Q: What does r²SCAN+U give for Na₃Fe₆O₁₀ (C2/c)?
A: The atomic volume is 10.8 Å^3/atom.

Q: What does r²SCAN+rVV10 give for MgMnTe₂ (Pna2₁)?
A: The atomic volume is 32.2 Å^3/atom.

In the lab, LaVO4 (P21/c) shows a volume of 13.91 Å³/atom (diffraction).
Q: What does DFT-r2SCAN give for LaVO₄ (P6₂22)?
A: The atomic volume is 17.9 Å^3/atom.

Q: What does r²SCAN+U give for GaMoO(PO₄)₂ (P4cc)?
A: The atomic volume is 13.0 Å^3/atom.

Task: estimate the DFT-r2SCAN result for KScTe₄ (P4/nbm).
Answer: atomic volume 32.5 Å^3/atom

Q: What does DFT-r2SCAN give for ZrTa₃N₃ (P6₃mc)?
A: The atomic volume is 12.2 Å^3/atom.

Experimentally, Sr2Zn2As3 (C2/m) has a volume of 23.86 Å³/atom (173 K, diffraction).
Q: What does DFT-r2SCAN give for Sr2Zn2As3 (C2/m)?
A: The atomic volume is 24.0 Å^3/atom.

Task: estimate the DFT-PBE result for C11b HfPd₂.
Answer: atomic volume 17.2 Å^3/atom

Task: estimate the r²SCAN+rVV10 result for NiVO3 (P-1).
Answer: atomic volume 9.6 Å^3/atom

Task: estimate the r²SCAN+U result for MnCr2TcO6 (R3).
Answer: atomic volume 10.4 Å^3/atom

Task: estimate the DFT-r2SCAN result for LiLaRh4B4 (F222).
Answer: atomic volume 14.3 Å^3/atom

Task: estimate the DFT-r2SCAN result for BaIn2Ge6 (P2/m).
Answer: atomic volume 26.3 Å^3/atom